1. KNaThCl6 (space group P-31c): r2SCAN+rVV10 volume 31.4 Å³/atom
2. CaYAsS (space group R3m): r²SCAN volume 24.3 Å³/atom
3. zinc cobalt fluoride Zn2CoF6 (space group R3): r2SCAN+U volume 12.4 Å³/atom
4. intermetallic Mg2AgGa7 (space group P-4m2): r²SCAN volume 18.9 Å³/atom
5. C18H14Cl2N2Pt (space group C2/c): r2SCAN+rVV10 volume 10.4 Å³/atom
6. La2SiC (space group P1): r²SCAN volume 24.1 Å³/atom
7. CsInP2S7 (space group C2): r2SCAN+rVV10 volume 26.0 Å³/atom
8. Tl6MgCl8 (space group Fm-3m): r2SCAN+rVV10 volume 32.9 Å³/atom
9. intermetallic La4RhSn2 (space group P2_1/m): r²SCAN volume 32.3 Å³/atom
10. zirconium niobium tin carbide Zr3NbSn2C2 (space group P3m1): r²SCAN volume 17.4 Å³/atom
11. rubidium scandium selenide Rb6ScSe4 (space group P6_3mc): r2SCAN+rVV10 volume 38.3 Å³/atom
12. YFeGe2O7 (space group C2/m): r2SCAN+U volume 12.4 Å³/atom; vs lab value: YFeGe2O7 (P21/m): volume 12.26 Å³/atom (diffraction)